tetragonal Rb<sub>2</sub>CdF<sub>4</sub> (I4/mmm) by PET-MAD-S 1.6 (machine-learned potential) -> VRH shear modulus G 17.94 GPa, modulus of elasticity (Hill average) 47.33 GPa, elastic modulus C<sub>11</sub> 86.70 GPa, elastic modulus C<sub>12</sub> 18.25 GPa, elastic modulus C<sub>13</sub> 26.24 GPa, elastic modulus C<sub>33</sub> 77.76 GPa
cubic Ru<sub>4</sub>NiPd<sub>3</sub>P<sub>4</sub> (P-43m) by HSE06 -> VRH shear modulus G 97.40 GPa, modulus of elasticity (Hill average) 257.6 GPa, maximum zone-centre vibrational frequency of the computational cell 427.4 1/cm, ΔH<sub>mix</sub> relative to RuPdP (F-43m) and RuNiP (F-43m) 13.01 meV atom⁻¹, ν<sub>VRH</sub> 0.323, isotropic aggregate V<sub>P</sub> 6.374 km/s
monoclinic AgHg<sub>2</sub>InSe<sub>3</sub>S (Cm) by PET-OMat-S+D3(BJ) (machine-learned potential) -> VRH shear modulus G 13.01 GPa, modulus of elasticity (Hill average) 35.70 GPa, ν<sub>VRH</sub> 0.372, isotropic aggregate V<sub>P</sub> 3.087 km/s, v<sub>t</sub> (polycrystal) 1.393 km/s, θ<sub>D</sub> from elastic constants 154.7 K
potassium barium platinum oxide K2BaPtO4 (#119) by HSE06 -> VRH shear modulus G 26.04 GPa, modulus of elasticity (Hill average) 68.03 GPa, elastic modulus C<sub>11</sub> 136.8 GPa, elastic modulus C<sub>12</sub> 69.90 GPa, elastic modulus C<sub>13</sub> 21.03 GPa, elastic modulus C<sub>33</sub> 74.92 GPa
Ra2LaBiO6 (R-3) by PET-MAD-S 1.6 (machine-learned potential) (remark: doubtful: the cell is unstable against strain in DFT) -> VRH shear modulus G 53.59 GPa, modulus of elasticity (Hill average) 138.7 GPa, elastic modulus C<sub>11</sub> 194.2 GPa, elastic modulus C<sub>12</sub> 78.70 GPa, elastic modulus C<sub>13</sub> 77.38 GPa, elastic modulus C<sub>33</sub> 157.3 GPa
Pb7CdTe8 (Pmmm) by PBEsol -> VRH shear modulus G 23.89 GPa, modulus of elasticity (Hill average) 61.00 GPa, ν<sub>VRH</sub> 0.277, isotropic aggregate V<sub>P</sub> 3.069 km/s, v<sub>t</sub> (polycrystal) 1.705 km/s
orthorhombic RbTe (Pbam) by PBEsol -> VRH shear modulus G 9.55 GPa, modulus of elasticity (Hill average) 23.73 GPa, ν<sub>VRH</sub> 0.242, isotropic aggregate V<sub>P</sub> 2.454 km/s, v<sub>t</sub> (polycrystal) 1.431 km/s
rock-salt GaN (Fm-3m) by LDA -> VRH shear modulus G 165.2 GPa, modulus of elasticity (Hill average) 406.1 GPa, elastic modulus C<sub>11</sub> 387.9 GPa, elastic modulus C<sub>12</sub> 180.9 GPa, elastic modulus C<sub>44</sub> 226.0 GPa [measured: GaN (P63mc): shear modulus = 123 GPa (isotropic average of measured elastic constants); GaN (hexagonal, P63mc): Young's modulus = 305 GPa (Voigt average of measured single-crystal stiffnesses)]
tetragonal CuTl<sub>2</sub>PS<sub>2</sub> (I-4m2) by PBEsol -> VRH shear modulus G 22.26 GPa, modulus of elasticity (Hill average) 59.60 GPa, elastic modulus C<sub>11</sub> 100.8 GPa, elastic modulus C<sub>12</sub> 33.74 GPa, elastic modulus C<sub>13</sub> 52.50 GPa, elastic modulus C<sub>33</sub> 76.38 GPa
rhombohedral BiAsSe<sub>3</sub> (R3m) by rVV10 -> VRH shear modulus G 23.13 GPa, modulus of elasticity (Hill average) 58.40 GPa, elastic modulus C<sub>11</sub> 87.07 GPa, elastic modulus C<sub>12</sub> 28.80 GPa, elastic modulus C<sub>13</sub> 26.16 GPa
cotunnite (plumbous chloride) (Pnma), P = 2 GPa by PET-OMAD-S (machine-learned potential) -> VRH shear modulus G 12.41 GPa, modulus of elasticity (Hill average) 33.74 GPa, ν<sub>VRH</sub> 0.359, isotropic aggregate V<sub>P</sub> 2.975 km/s, v<sub>t</sub> (polycrystal) 1.394 km/s, θ<sub>D</sub> from elastic constants 161.7 K [measured: PbCl2 (orthorhombic, Pnma) at ambient pressure: shear modulus = 10.24 GPa (298 K, Hill average of single-crystal constants, Brillouin scattering elastic constants), Poisson's ratio = 0.342 (298 K, Hill average of single-crystal constants, Brillouin scattering elastic constants), longitudinal speed of sound = 2.698 km/s (single crystal, 298 K, isotropic Hill average from single-crystal elastic constants, Brillouin scattering), transverse speed of sound = 1.323 km/s (298 K, isotropic Hill average from single-crystal constants, Brillouin scattering elastic constants), Debye temperature = 148.7 K (single crystal, 298 K, from elastic constants, isotropic Hill average from single-crystal elastic constants, Brillouin scattering)]
SrScRu2Ge2 (P4mm) by PET-OMAD-S (machine-learned potential) -> VRH shear modulus G 31.87 GPa, modulus of elasticity (Hill average) 81.17 GPa, elastic modulus C<sub>11</sub> 147.1 GPa, elastic modulus C<sub>12</sub> 45.94 GPa, elastic modulus C<sub>13</sub> 39.63 GPa, elastic modulus C<sub>33</sub> 56.51 GPa